We ran r2SCAN+rVV10 on RbTl3IBr3 [Pm-3m, #221] and found that its volume per atom is 38.6 Å³ per atom. We ran PBEsol on Zr2Co [I4/mcm, #140] and found that its fully quasi-harmonic average linear thermal expansivity at 300 K using the PBEsol functional is 8.4 ×10⁻⁶ K⁻¹ and its proportion of the expansion from γ > 0 modes offset by γ < 0 modes at 300 K in PBEsol is 0.0 %. Measurements on Zr2Co (I4/mcm) find a linear thermal expansion coefficient of 10.3 10⁻⁶/K (303 to 573 K, high-temperature powder XRD). We ran PBE on MgSb2O6 [P-31m] and found that its formation energy is -1.65 eV/atom. As measured, MgSb2O6 (bystromite (tetragonal), P42/mnm) has a formation enthalpy of -1743 kJ/mol (powder, 298.15 K, high-temperature oxide melt solution calorimetry). When Ba2Ag3Ge5 [Ibam] is calculated with r²SCAN, the volume per atom is 23.0 Å³ per atom.